Calculated properties

Mn2FeZn in P4/mmm, #123; HISS (remark: doubtful: it relaxed to a cell whose proportions differ from the given one's by over 8%; without LO-TO splitting); maximum zone-center phonon frequency (no LO-TO splitting): 250 cm^-1
rhombohedral perovskite LaAlO3, (10-10) biaxial strain, ε = +1.6%; PBEsol; E_strain: 4.698 meV/atom; average in-plane stress (σ_xx + σ_yy)/2 (tensile > 0): 5.308 GPa
PdNiCuSn in I-4m2; SevenNet-0 (machine-learned potential); single-crystal elastic constant C44: 31.92 GPa; Poisson's ratio ν_H in the Hill approximation: 0.426; longitudinal wave speed c_L in a polycrystal: 4.263 km/s; polycrystalline transverse sound velocity: 1.528 km/s; Debye temperature from elastic wave velocities: 211.6 K
Ti3RePt2 in P4/mmm; HSE06; calculated E_g: 0.00 eV
Sc3SiTeSe in Imm2, #44; HISS; near-Fermi-level density of states (DOS, window half-width ≈ 0.4 eV): 0.290 states/eV per atom; enthalpy of mixing ΔH_mix from the Immm end members Sc3SiSe2 and Sc3SiTe2: 22.72 meV/atom
monoclinic ZnMoO4, (100) biaxial strain, ε = -1.5%; r2SCAN; average volume per atom: 10.7 A^3/atom [measured: unstrained ZnMoO4 (P-1): volume 14.27 Å³/atom (diffraction)]
TeO2 in P42/mbc, #135; SCAN+rVV10; average volume per atom: 15.9 A^3/atom [measured: TeO2 (P41212): volume 14.70 Å³/atom (diffraction)]
K2MgH3F in Immm, #71; PET-MAD-S 1.6+D3(BJ) (machine-learned potential); wavenumber of the lowest-lying optical phonon at the Brillouin zone centre (negative if imaginary): 122.3 cm^-1
Hf3TaBi2P2 in P3m1, #156; PBEsol; near-Fermi-level density of states (DOS, window half-width ≈ 0.2 eV): 0.319 states/eV per atom; VRH shear modulus G: 68.22 GPa; E_Hill: 173.7 GPa; single-crystal elastic constant C11: 189.0 GPa; single-crystal elastic constant C12: 86.66 GPa; single-crystal elastic constant C13: 100.1 GPa
gamma-Si3N4, +4.5% [111] uniaxial strain; PBEsol; average volume per atom: 8.6 A^3/atom [measured: unstrained Si3N4 (P63/m): volume 10.39 Å³/atom (150 K, diffraction)]
MoNi3Zn2 in P4/mmm; PBEsol; basal-plane ρλ: 9.196 10⁻¹⁶ Ω m²; c-axis resistivity–mean free path product: 11.13 10⁻¹⁶ Ω m²; Poisson's ratio ν_H in the Hill approximation: 0.305; longitudinal wave speed c_L in a polycrystal: 5.784 km/s; polycrystalline transverse sound velocity: 3.062 km/s; Debye temperature from elastic wave velocities: 446.4 K
SrLaFe in Cmcm, #63; HSE06 (remark: doubtful: it relaxed to a cell whose proportions differ from the given one's by over 8%); calculated E_g: 0.00 eV